DFT results

B20 NiSi, Be(Si) center, 12.5% Be-doped
functional: r2SCAN meta-GGA
lattice parameter a: 4.419 Å
mean dopant-site bond length (CN = 7): 2.388 Å
ΔV_atom/V_atom: -3.037 %

Ni₃ZrGe₂Si₂ (Pm)
functional: r2SCAN meta-GGA
lattice parameter a: 5.058 Å
b-axis lattice constant: 3.780 Å
lattice constant c: 6.122 Å

Al₅GaPAs₅ (R3)
functional: r2SCAN meta-GGA
lattice parameter a: 6.890 Å
lattice constant c: 19.64 Å

BiYMg₂O₆ (R3), Sn(Bi) center, 1 in every 4 substituted
functional: r2SCAN meta-GGA
lattice parameter a: 5.391 Å
lattice constant c: 14.43 Å
mean dopant-site bond length (CN = 6): 2.089 Å
ΔV_atom/V_atom: -0.667 %

Ca₅P₈ (C2/m)
functional: r2SCAN meta-GGA
lattice parameter a: 6.912 Å
b-axis lattice constant: 11.90 Å
lattice constant c: 7.484 Å
experiment: a = 6.899, b = 11.883 Å (experimental cell quoted from ICSD 74854, on the paper's own axes)

La2Ni3CuAs4 (P-4m2)
functional: r2SCAN meta-GGA
lattice parameter a: 4.273 Å
lattice constant c: 9.475 Å

SnGe₃Se₂Te₂ (Pm)
functional: DFT (PBEsol)
lattice parameter a: 4.191 Å
b-axis lattice constant: 4.104 Å
lattice constant c: 11.84 Å

Al₅InAs₆ (C2), Mg(In) center, 1 in every 4 substituted
functional: r2SCAN meta-GGA
lattice parameter a: 12.83 Å
b-axis lattice constant: 5.752 Å
lattice constant c: 8.096 Å
mean dopant-site bond length (CN = 4): 2.577 Å
ΔV_atom/V_atom: -0.234 %

tetragonal YLiF₄
functional: HSE06 hybrid DFT
lattice parameter a: 5.176 Å
lattice constant c: 10.74 Å
experiment: a = 5.175, c = 10.74 Å (scheelite type)

Al₂GaNP₂ (Imm2)
functional: HSE06 hybrid DFT
lattice parameter a: 3.632 Å
b-axis lattice constant: 10.93 Å
lattice constant c: 5.063 Å
mass density: 3.300 g/cm^3
average nearest-neighbor distance ⟨dNN⟩: 2.069 Å
average distance from Ga to its 4 nearest neighbors: 2.226 Å

Ba₄O₃ (R3̄m), K(Ba) center (3-fold site), 1 in every 16 substituted
functional: r2SCAN meta-GGA
lattice parameter a: 3.940 Å
lattice constant c: 40.99 Å
mean dopant-site bond length (CN = 3): 2.841 Å
ΔV_atom/V_atom: 0.050 %

tetragonal WO₃ (P4/ncc), Rh(W) center, 1 in every 8 substituted
functional: r2SCAN meta-GGA
lattice parameter a: 5.205 Å
lattice constant c: 7.919 Å
mean dopant-site bond length (CN = 5): 1.880 Å
ΔV_atom/V_atom: -0.959 %

NbWS₄ (P6̄m2), Fe(Nb) center, 1 in every 4 substituted
functional: r2SCAN+D3(BJ)
lattice parameter a: 3.208 Å
lattice constant c: 12.22 Å
mean dopant-site bond length (CN = 6): 2.321 Å
ΔV_atom/V_atom: -2.571 %

SnGe₁₁ (C222), Pb(Sn) center, 1 in every 4 substituted
functional: r2SCAN meta-GGA
lattice parameter a: 5.761 Å
b-axis lattice constant: 17.28 Å
lattice constant c: 5.762 Å
mean dopant-site bond length (CN = 4): 2.653 Å
ΔV_atom/V_atom: 0.412 %

Ti₃Ca₂O₈ (C2/m), Sc(Ca) center, 1 in every 8 substituted
functional: r2SCAN meta-GGA
lattice parameter a: 11.02 Å
b-axis lattice constant: 6.056 Å
lattice constant c: 5.044 Å
mean dopant-site bond length (CN = 6): 2.182 Å
ΔV_atom/V_atom: -1.363 %

InPt₄ (Imma)
functional: r2SCAN meta-GGA
lattice parameter a: 4.168 Å
b-axis lattice constant: 5.579 Å
lattice constant c: 14.03 Å
mass density: 18.22 g/cm^3
average nearest-neighbor distance ⟨dNN⟩: 2.711 Å
min. internuclear distance: 2.636 Å

fcc Ir (Fm-3m)
functional: DFT (PBEsol)
lattice parameter a: 3.833 Å
experiment: a = 3.839 Å (fcc, 298 K)

CaF2-type Al₂Pt, Lu(Pt) center, 1 in every 16 substituted
functional: r2SCAN meta-GGA
lattice parameter a: 5.920 Å
mean dopant-site bond length (CN = 8): 3.010 Å
ΔV_atom/V_atom: 0.748 %

Pt₂B (P6₃/mmc), Au(Pt) center, 1 in every 16 substituted
functional: r2SCAN meta-GGA
lattice parameter a: 2.951 Å
lattice constant c: 10.29 Å
mean dopant-site bond length (CN = 3): 2.373 Å
ΔV_atom/V_atom: 1.078 %

NbFeBa₂O₆ (P4/mmm), Hf(Nb) center, 1 in every 4 substituted
functional: DFT (PBEsol)
remark: not the ground state
lattice parameter a: 4.013 Å
lattice constant c: 8.120 Å
mean dopant-site bond length (CN = 6): 2.060 Å
ΔV_atom/V_atom: 0.429 %

Pb₃ZnCa₅ (P6₃/mcm)
functional: r2SCAN meta-GGA
lattice parameter a: 9.479 Å
lattice constant c: 6.870 Å
mass density: 5.514 g/cm^3
average nearest-neighbor distance ⟨dNN⟩: 3.215 Å
min. internuclear distance: 3.094 Å

L10 IrNb, Re(Ir) center, 1 in every 16 substituted
functional: r2SCAN meta-GGA
lattice parameter a: 2.872 Å
lattice constant c: 3.851 Å
mean dopant-site bond length (CN = 12): 2.840 Å
ΔV_atom/V_atom: 0.322 %

TcRb₂Cl₂I₄ (C2/m)
functional: r2SCAN meta-GGA
lattice parameter a: 12.80 Å
b-axis lattice constant: 7.993 Å
lattice constant c: 8.101 Å
mass density: 4.338 g/cm^3
average nearest-neighbor distance ⟨dNN⟩: 2.751 Å
conventional unit cell angle β: 128.5 °

4H-ZnS, Sn(Zn) center (site 1 of 2), 6.25% Sn-doped
functional: HSE06 hybrid DFT
lattice parameter a: 3.859 Å
lattice constant c: 12.81 Å
mean dopant-site bond length (CN = 4): 2.694 Å
ΔV_atom/V_atom: 3.366 %